DFT results

Al2PAs (space group P3m1), V_As^0, 36-atom supercell at +1.2% (0001) epitaxial strain / HSE (remark: doubtful) / M_tot per cell: 1 Bohr magnetons
GeSc2Se2Te2 (space group Imm2) / HSE03 / theoretical bandgap: 0.89 eV
InAlCO (space group P3m1) / GGA-PBEsol / formation energy per atom: -0.42 eV per atom
tantalum carbide (space group P6_3mc) / GGA-PBEsol / a: 3.399 Å / lattice constant c: 10.99 Å
Al4GaSb5 (space group Cm), Sb_i^0, 30-atom cell, chemical potentials of the pure elements / GGA-PBE (remark: doubtful) / formation enthalpy: 2.87 eV
molybdenum, (001) facet, d_slab = 11.0 Å / PW91 / N(E) within ~0.2 eV of EF: 0.966 states/eV per atom
aluminum nitride, Si_Al in a sheet, substitution level 1/16 / HSE / theoretical energy gap between occupied and unoccupied states: 0.000 eV
magnesium tantalate (space group Amm2) / GGA-PBEsol (remark: doubtful) / harmonic average of the effective mass of holes over crystal directions: 3.306 m₀
NbAlAs2Br2 (space group Pm), freestanding sheet, 2L / MS2 (remark: doubtful) / ionization potential: 5.53 eV
GaAl2B3N3P3 (space group P31m), (10-10) facet, d_slab = 4.8 Å / PW91 / ionization potential: 5.47 eV
Ti3O2 (space group R-3c), (10-11) facet, d_slab = 8.4 Å / GGA-PBEsol / N(E) within ~0.2 eV of EF: 0.635 states/eV per atom
W3MoSe6Te2 (space group Pm) / PET-OMat-S+D3(BJ) (machine-learned potential) / bulk elastic modulus: 52 GPa
alpha-tantalum / r²SCAN / N(E) within ~0.2 eV of EF: 1.282 states/eV per atom / average Fermi velocity: 6.118 10⁵ m/s
CuScSi (space group P-62m) / PW91 (remark: doubtful: it includes the strain energy of another functional's geometry) / formation energy per atom: -0.66 eV per atom
hexagonal tungsten mononitride (space group P-6m2), (11-20) facet, d_slab = 10.0 Å / GGA-PBE / average nearest-neighbor distance: 2.152 Å / separation of the film's two opposite outermost atomic planes: 8.459 Å / minimum distance between any two atoms: 2.106 Å
Ni2Co3Si10 (space group C2/m) / GGA-PBEsol / atomic volume: 12.6 Å^3/atom
PdPtSi2 (space group Pmn2_1), (100) facet, d_slab = 3.5 Å / GGA-PBE / work function Φ: 4.84 eV
MoW2Si6 (space group C222) / SevenNet-l3i5 (machine-learned potential) / lowest zone-center optical phonon frequency (negative if imaginary): 92.20 cm-1
Ga2La (space group P6/mmm), N_i^0, supercell size: 24 atoms / LDA / N(E) within ~0.4 eV of EF: 0.438 states/eV per atom
PbSb2O6-type SrSb2O6 (space group P-31m) / BLYP+D4 / theoretical bandgap: 2.75 eV; vs observed: band gap = 5.0 eV (powder, optical)
SnZrSe4 (space group P2/m), freestanding sheet, 1-layer / LDA / energy of cleavage: 0.31 J/m^2
FeLiP (space group P4/nmm), Pt_Fe, substitution level 1/8 / r²SCAN / a: 3.721 Å / lattice constant c: 5.819 Å / ⟨dNN⟩ (dopant site, 4-fold coordination): 2.347 Å / relative variation of the volume per atom: 2.255 %
In2PAs (space group P-4m2) / GGA-PBE / atomic volume: 28.0 Å^3/atom
RuZrN2 (space group R-3m), (11-20) facet, d_slab = 8.3 Å / GGA-PBEsol (remark: doubtful: it includes the strain energy of another functional's geometry) / E_surf: 3.20 J/m^2
TiZrN2 (space group P-6m2), (11-20) facet, d_slab = 7.6 Å / r²SCAN / E_surf: 2.57 J/m^2
WZrCO (space group R3m), Hf_Zr, substitution level 1/7 / r²SCAN / N(E) within ~0.4 eV of EF: 0.311 states/eV per atom
Pb5SeTe4 (space group R-3m), (11-20) surface, 9.0 Å film / r²SCAN+rVV10 / theoretical bandgap: 1.08 eV
Zn17Y2 (space group R-3m) / r²SCAN / atomic volume: 15.5 Å^3/atom; vs observed: volume = 16.07 Å³/atom (diffraction)
AuInSn2 (space group P4/mmm), (110) surface, 7.3 Å film / GGA-PBE (remark: doubtful) / N(E) within ~0.2 eV of EF: 0.510 states/eV per atom
Sc2O2Se (space group I4/mmm) / GGA-PBE / elastic stiffness constant C44: 2.68 GPa / Hill-averaged Poisson ratio: 0.369
AlBNAs (space group P1) / GGA-PBEsol / a: 2.589 Å / unit-cell edge length b: 5.089 Å / lattice constant c: 5.649 Å
rock salt tin telluride (space group Fm-3m), (001) facet, d_slab = 9.4 Å / HSE / ionization potential: 4.31 eV